We ran r²SCAN on tetragonal Ca₅GeSi₂ (space group I4/mcm) and found that its mean atomic volume is 27 Å³/atom.
When orthorhombic YPdZn (space group Pnma) (spin-restricted) is calculated with r²SCAN, the shear modulus is 24.2 GPa and the elastic modulus (E) is 67.2 GPa.
When hexagonal SrPd₂In (space group P6₃/mmc) is calculated with r²SCAN, the formation energy is -0.7 eV atom⁻¹.
We ran HSE on cubic strontium fluoride and found that its theoretical band-gap energy is 9.0 eV.
When monoclinic Ti₂NbC (space group C2/m) is calculated with r²SCAN, the magnetization M is 0.0 μB per atom.
When CuV2O6 (space group P-1) is calculated with G₀W₀@HSE06, the minimum spin-conserving direct band gap (HSE06+G0W0) is 4.26 eV, the spin splitting of the conduction band edge (HSE06+G0W0) is 0.00 eV, the bandgap from single-shot GW on top of HSE06 is 4.18 eV and the valence band edge spin splitting (HSE06+G0W0) is 0.00 eV.
When trigonal Na₃BrCl₂ (space group P3̄m1) is calculated with r²SCAN, the formation energy is -2.0 eV atom⁻¹.
When orthorhombic CuAsTe (space group Pbcn) is calculated with r²SCAN, the formation energy is -0.1 eV atom⁻¹.
We ran r2SCAN+rVV10 on the monoclinic BiInO₄ (120) surface (space group P2/c) and found that its surface energy per unit area is 1.3 J m⁻².
We ran an optimally tuned hybrid with spin-orbit coupling on wurtz-stannite Cu₂MgSiS₄ and found that its theoretical band-gap energy is 3.5 eV. Measurements on it find a band gap of 3.2 eV (powder, UV/Vis/NIR diffuse reflectance).
We ran GGA-PBEsol on the A15 Nb₃Ga (221) surface and found that its surface energy per unit area is 2.2 J m⁻².
When V3Co20B6 (space group Fm-3m) is calculated with PBEsol+DMFT at 600 K with a fixed double counting, the spectral weight on magnetic ions normalised to the total at the poorer edge of the DMFT energy gap, assigned 0 if there is no gap or a broad band sets it is 0.00 %.
When zinc-blende indium(III) antimonide (space group F4̄3m) is calculated with r²SCAN, the theoretical band-gap energy is 0.0 eV. Experimentally, it has a band gap of 0.16 eV.
When orthorhombic Fe₂NiB (space group Pnma) is calculated with r²SCAN, the bulk modulus K is 204 GPa.
We ran derived from the RPA on the volume (on r2SCAN's orbitals) on monoclinic CuCdAlTe₃ (space group Cm) and found that its mass density ρ within the random phase approximation (RPA) is 5.471 g/cc.
When the (10-11) surface of alpha-MnTe (space group P63/mmc) is calculated with r²SCAN, the surface energy per unit area is 0.5 J m⁻².
When the CaCu5-type ThNi₅ (213̄1) surface is calculated with r²SCAN, the vacuum work function is 4.0 eV.
We ran r2SCAN+DMFT at 600 K on orthorhombic SrTcO₃ (space group Pnma) and found that its spectral weight on magnetic ions normalised to the total at the poorer edge of the DMFT energy gap, assigned 0 if there is no gap or a broad band sets it is 71 %.
We ran HSE on hexagonal tungsten sulfoselenide (WSeS) (space group P6̄m2) and found that its theoretical min. direct gap is 1.31 eV. Experimentally, WSeS (alloy, P63/mmc) has an optical gap of 1.77 eV (1 layer, micro-photoluminescence peak).
When cubic BaSnO3 (space group Pm-3m) is calculated with an optimally tuned hybrid (PBE-based), the tuned fraction of short-range exact exchange is 24.7 % and the Wannier spread Ω of the orbital used for tuning is 1.01 Å².
We ran DD-r2SCANH with spin-orbit coupling on triclinic SrSi₇P₁₀ (space group P1) and found that its DD-r²SCANH direct–fundamental gap difference Eg,dir − Eg is 0.12 eV.
When rhombohedral Dy₂FeCo₃ (space group R3̄m) is calculated with r²SCAN (remark: 4f moments left out), the largest local moment is 2.63 μB, the magnetic polarization J is 0.63 T, the absolute DOS spin polarization at EF is 54 % and the energy gain of the FM state over the most stable alternative spin configuration is 57 meV per magnetic atom.
We ran r2SCAN+DMFT at 600 K with J = 0.5 eV and a fixed double counting, paramagnetic on cubic Co₂MnSn (space group Fm3̄m) (j: 0.5, double counting: fixed, bands: r2scan, kelvin: 600) and found that its paramagnetic DMFT band gap is 0.0 eV, its largest long-lived local moment along one axis in paramagnetic DMFT is 3.04 μB and its maximum root-mean-square z component of the instantaneous local moment in DMFT is 3.29 μB.
We ran r²SCAN on orthorhombic Y₂ZnSi₃ (space group Imm2) and found that its bulk modulus K is 95 GPa.